Calculated properties

YCr2AlO6 in R3, R3 order with 12% unlike pairs by HSE06 (remark: not the ground state) -> largest local spin magnetic moment μ_spin 2.629 Bohr magnetons, configurational energy relative to the ordered R3 structure containing 100% unlike pairs -2.882 meV/atom
SrCo₂O₃ in Cmmm, strained +3.38% in shear between [001] and [010] by HSE03 (remark: doubtful) -> largest local spin magnetic moment μ_spin 1.711 Bohr magnetons
V₂GeO₆ in C2/m, FM spin arrangement by HSE06 -> largest local spin magnetic moment μ_spin 0.984 Bohr magnetons
BaV₃O₈ in P2₁/m by HSE06 -> largest local spin magnetic moment μ_spin 0.961 Bohr magnetons
Mg₆MnO₈ in Fm-3m, under uniaxial strain of +1% in the [001] direction, other dimensions fixed by r2SCAN -> largest local spin magnetic moment μ_spin 2.667 Bohr magnetons
BaFe₄O₇ in P6₃/m, uniaxially strained by +1.5% along [1-100] by r2SCAN (remark: not the ground state) -> largest local spin magnetic moment μ_spin 4.102 Bohr magnetons, strain energy Es 1.207 meV/atom, σ (uniaxial, tension positive) 1.890 GPa
K6Fe2O5 in Cm, -0.8% uniaxial strain along [001] by PBEsol -> largest local spin magnetic moment μ_spin 3.176 Bohr magnetons, strain energy Es 0.138 meV/atom, σ (uniaxial, tension positive) -0.279 GPa
Na₂Li₂RhO₄ in C2/m by HSE06 -> largest local spin magnetic moment μ_spin 0.641 Bohr magnetons
AgMnInTe₃ in Cm, parallel spin alignment by PBEsol+U -> largest local spin magnetic moment μ_spin 4.497 Bohr magnetons
HfTiBr₆ in P-31m, +4.5% biaxial strain parallel to (11-20) by r2SCAN+D3(BJ) (remark: doubtful: the cells may be in different spin or electronic states, so their differences needn't come from the stated change) -> largest local spin magnetic moment μ_spin 1.438 Bohr magnetons, strain energy Es -10.58 meV/atom
weberite Na₂NiCrF₇, -0.5% biaxial strain parallel to (001) by PBEsol -> largest local spin magnetic moment μ_spin 2.838 Bohr magnetons, strain energy Es 0.438 meV/atom, mean in-plane stress (negative in compression) -0.697 GPa
orthorhombic perovskite ScVO₃, uniaxially strained by -0.5% along [010] by Hartree-Fock -> largest local spin magnetic moment μ_spin 1.712 Bohr magnetons
NdSBr in P4/nmm by HSE06+SOC -> largest local spin magnetic moment μ_spin 2.807 Bohr magnetons, largest magnitude of the atomic orbital moment μL 2.482 Bohr magnetons
Gd2Sn2O7 in Fd-3m, +5.4% shear strain between [110] and [001] by N12 -> largest local spin magnetic moment μ_spin 6.743 Bohr magnetons [experimental value: unstrained Gd2Sn2O7 (pyrochlore, Fd-3m): ordered moment = 6 μB (for Gd, 0.1 K, powder neutron diffraction)]
Rb₂MgMnF₆ in P4/mmm, under biaxial strain of +1.5% in the (001) plane, other dimensions fixed by PBEsol (remark: not the ground state) -> largest local spin magnetic moment μ_spin 4.129 Bohr magnetons, strain energy Es 2.992 meV/atom, mean in-plane stress (negative in compression) 2.271 GPa
Ti₃VO₈ in Immm by r2SCAN -> largest local spin magnetic moment μ_spin 0.972 Bohr magnetons